SiGe3N4O2 (P1)
functional: DFT (PBEsol)
average volume per atom: 13.4 Å^3/atom

ordered PbS$_{0.5}$Te$_{0.5}$ (R$\bar{3}$m), at 2 GPa
functional: rVV10
average volume per atom: 30.2 Å^3/atom

β-C$_{2}$H$_{2}$O$_{4}$, at 4 GPa
functional: HSE06+D3(BJ)
average volume per atom: 8.2 Å^3/atom
observed: C2H2O4 (P21/c) at ambient pressure: volume = 9.57 Å³/atom (156 K, diffraction)

Ga$_{2}$SbSe (P4/mmm)
functional: MACE-MPA-0 (machine-learned potential)
average volume per atom: 22.5 Å^3/atom

KS (P63/mmc)
functional: optPBE-vdW
average volume per atom: 30.3 Å^3/atom

ordered Ga$_{0.2}$Al$_{0.8}$Sb$_{0.2}$As$_{0.8}$ (Imm2), at 6 GPa
functional: DFT (PBEsol)
average volume per atom: 22.2 Å^3/atom

intermetallic In$_{2}$SnPb (F222)
functional: r2SCAN meta-GGA
average volume per atom: 28.0 Å^3/atom

Zr2NbC2N (I4/mmm)
functional: HISS
average volume per atom: 11.9 Å^3/atom

BeMg$_{3}$S$_{2}$SeTe (Cm)
functional: DFT (PBEsol)
average volume per atom: 23.4 Å^3/atom

C$_{2}$CaN$_{2}$Se$_{2}$ (C2/c), +2.4% [010] uniaxial strain
functional: DFT (PBEsol)
average volume per atom: 18.3 Å^3/atom

ordered Cd$_{0.5}$Zn$_{0.5}$S$_{0.75}$Te$_{0.25}$ (R3m), (0001) in-plane biaxial strain of -3%
functional: r2SCAN+D4
average volume per atom: 23.2 Å^3/atom

intermetallic Ti$_{3}$Mo$_{2}$Cu (P4/mmm)
functional: PET-OMat-S (machine-learned potential)
average volume per atom: 15.5 Å^3/atom

intermetallic NiCu$_{3}$Ga$_{2}$ (P$\bar{3}$m1)
functional: DFT (PBEsol)
average volume per atom: 12.4 Å^3/atom

ordered TlOCl$_{0.5}$Br$_{0.5}$ (Pmm2)
functional: DFT-LDA
average volume per atom: 21.2 Å^3/atom

ordered ZnS$_{0.5}$Se$_{0.5}$ (P3m1)
functional: LDA+U
average volume per atom: 19.7 Å^3/atom

RbLiHgTe (F-43m)
functional: rMS-RPBEl
average volume per atom: 34.6 Å^3/atom